How well do first-principles methods describe RbNb4Cl11 (Pmma)?

Volume
- calculated, r2SCAN: 23.79 Å³/atom
- measured: 23.01 Å³/atom (diffraction)